Simulation summary

- ScAlO3 (C2/m), (100) surface, 10.6 Å film: DFT-PBE electron affinity 4.48 eV
- ZrC (R3m): PET-MAD-S 1.6 (machine-learned potential) formation energy per atom -0.68 eV atom⁻¹; vs lab value: ZrC (Fm-3m): formation enthalpy -44.1 kcal/mol (298 K)
- GaTe, sheet: DFT-PBEsol cell parameter a 4.065 angstrom, b 23.46 angstrom, separation of the outermost nuclei along the surface normal 5.455 angstrom
- Pt2SnS2Te4, two-dimensional crystal: DFT (LDA) formation energy per atom -0.30 eV atom⁻¹
- wurtzite SiC(10-10) slab, 10.7-Å-thick slab passivated with hydrogen: DFT (r2SCAN) ionisation energy 5.13 eV
- ordered Ga0.8Al0.2As(100) slab (Imm2), 6.0-Å-thick slab: HSE06@PBE calculated energy gap 0.77 eV; vs lab value: Ga0.8Al0.2As (alloy, F-43m): band gap 1.76 eV (film, low temperature, -400 mV bias, photocurrent onset)
- Al2O3, (0001) film, about 9 Å thick: DFT-PBEsol electron affinity 1.80 eV
- GeScSbSe4 (R3m), sheet, 2 layers: PBE+D3(BJ) (remark: doubtful) electron affinity 4.86 eV
- Sn3SeTe2(10-10) slab (P-3m1), 7.6-Å-thick slab: DFT-PBEsol average distance from each atom to its closest neighbor 2.873 angstrom, film thickness (nucleus to nucleus) 7.105 angstrom, minimum interatomic distance 2.776 angstrom
- ordered WS0.25Se1.75 (P3m1), vanadium replacing tungsten (site 1 of 4), sublattice concentration 1/12: DFT-PBE (remark: doubtful) total magnetic moment per cell 0.192 μ_B, largest atomic spin magnetic moment 0.144 μ_B
- Zn4Se2TeS(100) slab (I-42m), 11.4-Å-thick slab: PET-OMAD-S (machine-learned potential) surface energy σ 0.82 J/m²
- AlBNP (P3m1): DFT-PBE cell parameter a 3.173 angstrom, lattice constant c 5.331 angstrom, density ρ 2.957 g/cm³, average distance from each atom to its closest neighbor 1.777 angstrom, average distance from Al to its 3 nearest neighbors 1.916 angstrom
- Zr2HfN3(10-10) slab (P-3m1), 11.2-Å-thick slab: DFT-PBE DOS within ~0.2 eV of E_F 0.374 states/eV per atom
- Al2NiMn (P4/mmm), neutral manganese-on-nickel antisite defect (MnNi), 32-atom supercell, elemental reference states: MACE-MPA-0 (machine-learned potential) E_form 0.90 eV
- Sn2ZnMgO6 (R3), neutral zinc monovacancy (VZn), supercell of 40 atoms: DFT (r2SCAN) total magnetic moment per cell 2 μ_B, largest atomic spin magnetic moment 0.371 μ_B
- AlSe (C2/m), two-dimensional crystal, 2 ML: CHGNet 0.3.0+D3(BJ) (machine-learned potential) cleavage energy E_cl 0.60 J/m²
- Ga3P2As(110) slab (Cmc21), 11.4-Å-thick slab: DFT-PBEsol ionisation energy 5.22 eV
- alpha-quartz GeO2 (P3121), (0001) surface, 9.5 Å film: DFT-PBEsol average distance from each atom to its closest neighbor 1.744 angstrom, film thickness (nucleus to nucleus) 7.098 angstrom, minimum interatomic distance 1.736 angstrom
- ReWNbS6 (Cm): MACE-MPA-0+D3(BJ) (machine-learned potential) Voigt–Reuss–Hill shear modulus 30.44 GPa, Young's modulus (Voigt–Reuss–Hill average) 77.77 GPa, ν_H 0.277
- Al3GaPAs3(11-20) slab (R3m), 8.0-Å-thick slab: PBE+D3(BJ) ionisation energy 5.23 eV
- HfSi, thin (100)-oriented layer, film thickness ~14 Å: DFT (r2SCAN) workfunction 2.66 eV
- thorite (ThSiO4): r2SCAN+D3(BJ) low-frequency dielectric constant 12.3
- ordered In0.5Ga0.5Sb(11-20) slab (P3m1), 4.4-Å-thick slab: DFT-PBE electron affinity 3.74 eV
- GaScAlN3(110) slab (I4mm), 6.5-Å-thick slab: vdW-DF electron affinity 2.56 eV
- GeSi5 (P3m1), neutral germanium self-interstitial (Ge_i), supercell of 36 atoms: DFT-PBE largest atomic shift in the host crystal 1.431 angstrom
- In5As2Sb3 (I-4m2): PET-OMAD-S (machine-learned potential) atomic volume 32.0 Å^3/atom
- ZnO, nitrogen replacing oxygen (NO), x_N = 5.56%: PBEsol+D3 total magnetic moment per cell 0.958 μ_B, largest atomic spin magnetic moment 0.353 μ_B
- NbTaLu2O8 (P2), neutral copper at an interstitial site (Cu_i), supercell of 24 atoms: LAK calculated largest gap near E_F 1.615 eV, calculated electronic gap between occupied and empty levels 0.395 eV
- SnZrS4 (C2/m), two-dimensional crystal, 2 ML: DFT (LDA) cleavage energy E_cl 0.27 J/m²
- IrMo (P-6m2): PET-OMAD-S (machine-learned potential) atomic volume 14.6 Å^3/atom; vs lab value: IrMo (Pmma): volume 14.64 Å³/atom (diffraction)
- Al5ScN6(010) slab (C2/m), 8.8-Å-thick slab: DFT-PBEsol ionisation energy 4.69 eV
- δ-GaSe: r2SCAN+D3(BJ) formation energy per atom -0.68 eV atom⁻¹; vs lab value: GaSe (phase not stated): formation enthalpy -145 kJ/mol, or -0.7514 eV/atom (single crystal, 298.15 K, combustion and synthesis calorimetry)